Calculations on an ultrathin sheet of germanium monosulfide (isotropic in-plane strain of +1%) with PET-OMat-S (machine-learned potential) (remark: without LO-TO splitting) yield a highest optical phonon frequency at Γ of 330 cm⁻¹. Calculations on the tin zinc sulfide SnZn3S4 [P4/mmm, #123] with PET-OMat-S (machine-learned potential) (remark: without LO-TO splitting) yield a highest optical phonon frequency at Γ of 282 cm⁻¹. Calculations on the lithium copper iodide LiCuI2 [P4/mmm, #123] with DFT-PBE (remark: without LO-TO splitting) yield a highest optical phonon frequency at Γ of 183 cm⁻¹. Calculations on antifluorite magnesium plumbide (ε_[001] = -3%, uniaxial) with DFT-PBEsol (remark: without LO-TO splitting) yield a highest optical phonon frequency at Γ of 225 cm⁻¹. Calculations on Nb2VRe intermetallic [P2/m, #10] with DFT-PBEsol (remark: without LO-TO splitting) yield a highest optical phonon frequency at Γ of 284 cm⁻¹. With PET-OMAD-S (machine-learned potential), we obtain for GeCSi4N8 [R3m] (remark: without LO-TO splitting) a highest optical phonon frequency at Γ of 993 cm⁻¹. Calculations on LaIr3Si2 [P6/mmm] with DFT-r2SCAN (remark: without LO-TO splitting) yield a highest optical phonon frequency at Γ of 426 cm⁻¹. Calculations on Cs2IBr [P4/mmm] with DFT-PBEsol (remark: without LO-TO splitting) yield a highest optical phonon frequency at Γ of 78 cm⁻¹. Calculations on tetragonal silicon disulfide [I-42d, #122] with DFT-PBE (remark: without LO-TO splitting) yield a highest optical phonon frequency at Γ of 529 cm⁻¹. Experiment gives SiS2 (bulk chain structure of edge-sharing tetrahedra, Ibam) a highest zone-centre phonon of 630 cm⁻¹ (Raman). With DFT-r2SCAN, we obtain for the europium aluminum germanide EuAlGe [P-6m2, #187] (remark: without LO-TO splitting) a highest optical phonon frequency at Γ of 368 cm⁻¹. Calculations on the indium copper oxide InCu7O4 [C2/m, #12] ((001) plane strained biaxially by -2%) with DFT-PBEsol (remark: without LO-TO splitting) yield a highest optical phonon frequency at Γ of 664 cm⁻¹. With PET-OMat-S (machine-learned potential), we obtain for Al3GaN4 [Pm-3m] (at 9 GPa) (remark: without LO-TO splitting) a highest optical phonon frequency at Γ of 693 cm⁻¹. Calculations on L12 AuCu3 (+3% [001] uniaxial strain, lateral dimensions fixed) with EAM (force field) (remark: without LO-TO splitting) yield a highest optical phonon frequency at Γ of 215 cm⁻¹. Calculations on niobium arsenide [I4_1md, #109] (ε_[100] = -1.5%, uniaxial) with PET-OMat-S+D3(BJ) (machine-learned potential) (remark: without LO-TO splitting) yield a highest optical phonon frequency at Γ of 292 cm⁻¹. In experiments on unstrained NbAs (non-centrosymmetric body-centred tetragonal (NbAs type), I41md), the highest zone-centre phonon is 268.2 cm⁻¹ (single crystal, 300 K, polarized micro-Raman). With optB88-vdW, we obtain for D022 MoAl3 (remark: without LO-TO splitting) a highest optical phonon frequency at Γ of 359 cm⁻¹. Calculations on In2NiAg intermetallic [F-43m, #216] with DFT-r2SCAN (remark: without LO-TO splitting) yield a highest optical phonon frequency at Γ of 151 cm⁻¹.